formula, symmetry, system, theory, remark, volume [Å³/atom], experiment
InGaAsSb, "P3m1, trigonal", -0.8% biaxial strain in the (10-10) plane, LDA, -, 27.3, -
rock-salt LuS, Fm-3m, -, PBE+D3, -, 19.0, volume = 18.85 Å³/atom (diffraction)
HfSiO4, "P2, monoclinic", -1.5% uniaxial strain along [010], PBEsol, -, 18.5, unstrained HfSiO4 (I41/amd): volume = 10.73 Å³/atom (diffraction)
NbVO4, "P2/m, monoclinic", -, PET-OMat-S (machine-learned potential), not the ground state, 11.6, -
BaCaTi2O6, "P4/mmm, tetragonal", -1.6% biaxial strain in the (110) plane, rigid-ion Morse (force field), -, 11.8, -
zincblende SiC, -, -3% biaxial strain in the (111) plane, PET-OMAD-S (machine-learned potential), -, 9.8, unstrained SiC (F-43m): volume = 10.35 Å³/atom (diffraction)
Hf2Zr2N3, "R3m, rhombohedral", +1.6% biaxial strain in the (0001) plane, PET-OMat-S (machine-learned potential), -, 13.9, -
Ba2ZrSnO6, Fm-3m, -, MACE-MPA-0+D3(BJ) (machine-learned potential), -, 14.7, -
hexagonal CdTe, "P6_3mc, hexagonal", +1.6% biaxial strain in the (0001) plane, WC, -, 35.1, unstrained CdTe (F-43m): volume = 34.01 Å³/atom (diffraction)
Mo2SSe3, "P-6m2, hexagonal", +1.5% biaxial strain in the (0001) plane, PET-MAD-S 1.6+D3(BJ) (machine-learned potential), -, 20.4, -
Ca2NCl, "R-3m, rhombohedral", -3% uniaxial strain along [0001], PET-OMAD-S (machine-learned potential), -, 18.1, -
Sn7Si, "P3m1, trigonal", -0.75% biaxial strain in the (10-10) plane, PBE, -, 34.1, -